Calculated properties

## H4NF (P-43m), strained +4.5% in shear between [110] and [001]
SevenNet-0 (machine-learned potential) results
remark: without LO-TO splitting
highest optical phonon frequency at Γ: 3121 1/cm
experimental value: unstrained H4NF (P63mc): highest zone-centre phonon = 2876 cm⁻¹ (powder, Raman spectroscopy)

## ReSSe (C2/m)
DFT-LDA results
remark: without LO-TO splitting
highest optical phonon frequency at Γ: 364 1/cm

## Cd3PbS4 (Cm), with the lattice vectors of PbCd3Se4
GGA-PBEsol results
remark: without LO-TO splitting
highest optical phonon frequency at Γ: 265 1/cm

## Cu2BaSrAs2 (P-3m1)
PET-OMat-S (machine-learned potential) results
remark: without LO-TO splitting
highest optical phonon frequency at Γ: 177 1/cm

## VTi2SiC4 (P3m1), -1.5% uniaxial strain along [11-20], other dimensions held
r²SCAN results
remark: without LO-TO splitting
highest optical phonon frequency at Γ: 802 1/cm

## GaCuCl4 (I-4), +1% biaxial strain parallel to (001)
r²SCAN results
remark: without LO-TO splitting
highest optical phonon frequency at Γ: 358 1/cm

## Cd3Ir2 (P-3m1), with the lattice vectors of Ir2In3
PET-OMat-S (machine-learned potential) results
remark: without LO-TO splitting
highest optical phonon frequency at Γ: 216 1/cm

## SnSiGe2 (P3m1)
DFT-LDA results
remark: without LO-TO splitting
highest optical phonon frequency at Γ: 390 1/cm

## ZnLiCsTe2 (P3m1)
r²SCAN results
remark: without LO-TO splitting
highest optical phonon frequency at Γ: 323 1/cm

## AlIn3P2As2 (P3m1), -4.5% strain along [1-100], no Poisson relaxation
GGA-PBEsol results
remark: without LO-TO splitting
highest optical phonon frequency at Γ: 394 1/cm

## Pt2RbKCs2C4 (Cm)
GGA-PBEsol results
remark: without LO-TO splitting
highest optical phonon frequency at Γ: 1809 1/cm

## Cu3Au-type InPt3, +1.6% biaxial strain parallel to (111)
r²SCAN results
remark: without LO-TO splitting
highest optical phonon frequency at Γ: 178 1/cm

## GaSbSeTe2 (C2/m)
r2SCAN+D3(BJ) results
remark: without LO-TO splitting
highest optical phonon frequency at Γ: 261 1/cm

## SnSrBa (F-43m)
DFT-LDA results
remark: without LO-TO splitting
highest optical phonon frequency at Γ: 102 1/cm

## Mg2CdZnSe4 (Amm2)
GGA-PBEsol results
remark: without LO-TO splitting
highest optical phonon frequency at Γ: 297 1/cm

## Ga2InN2As (P3m1), +2.4% biaxial strain parallel to (10-10)
SevenNet-l3i5 (machine-learned potential) results
remark: without LO-TO splitting
highest optical phonon frequency at Γ: 490 1/cm

## AgCo7 (Fm-3m), with the lattice vectors of Co7Cu
EAM (force field) results
remark: without LO-TO splitting
highest optical phonon frequency at Γ: 350 1/cm

## Ga3BP3Sb (Amm2)
r²SCAN results
remark: without LO-TO splitting
highest optical phonon frequency at Γ: 606 1/cm

## MoLuO4Cl (P-1), -1% biaxial strain parallel to (001)
GGA-PBEsol results
remark: without LO-TO splitting
highest optical phonon frequency at Γ: 961 1/cm

## KCsS (R-3m), with the lattice vectors of CsKSe
GGA-PBEsol results
remark: without LO-TO splitting
highest optical phonon frequency at Γ: 160 1/cm

## Al2InP2Sb (I-4m2), at a pressure of 8 GPa
r²SCAN results
remark: without LO-TO splitting
highest optical phonon frequency at Γ: 456 1/cm

## Ag2CaPbBr6 (R3)
r²SCAN results
remark: without LO-TO splitting
highest optical phonon frequency at Γ: 179 1/cm

## Co4Mn3Ge (I4/mmm), +1.6% biaxial strain in (100), no Poisson relaxation
PET-OMat-S (machine-learned potential) results
remark: without LO-TO splitting
highest optical phonon frequency at Γ: 274 1/cm

## AlFeCo2 (Fm-3m), uniaxially strained by -1.2% along [001]
HSE results
remark: without LO-TO splitting
highest optical phonon frequency at Γ: 356 1/cm

## AlLaTe2 (Pm), uniaxially strained by -2.4% along [001]
DFT-LDA results
remark: without LO-TO splitting
highest optical phonon frequency at Γ: 293 1/cm

## SnCl3Br (Pmn21), at a pressure of 1.5 GPa
rVV10 results
remark: without LO-TO splitting
highest optical phonon frequency at Γ: 361 1/cm

## CoCaLiH6 (F-43m), +2% biaxial strain parallel to (110)
r²SCAN results
remark: without LO-TO splitting
highest optical phonon frequency at Γ: 1896 1/cm

## Ni2SrAs2 (I4/mmm), +1.5% biaxial strain parallel to (100)
optB88-vdW results
remark: without LO-TO splitting
highest optical phonon frequency at Γ: 234 1/cm

## Ti2ZnMg3O8 (R-3m)
r²SCAN results
remark: without LO-TO splitting
highest optical phonon frequency at Γ: 777 1/cm

## IrV2C (R3m), uniaxially strained by -0.5% along [11-20]
GGA-PBEsol results
remark: without LO-TO splitting
highest optical phonon frequency at Γ: 760 1/cm

## B2 MnNi (Pm-3m), uniaxially strained by +1.6% along [110]
MEAM (force field) results
remark: without LO-TO splitting
highest optical phonon frequency at Γ: 321 1/cm

## orthorhombic cadmium stannate, uniaxially strained by +2.25% along [001]
GGA-PBEsol results
remark: without LO-TO splitting
highest optical phonon frequency at Γ: 582 1/cm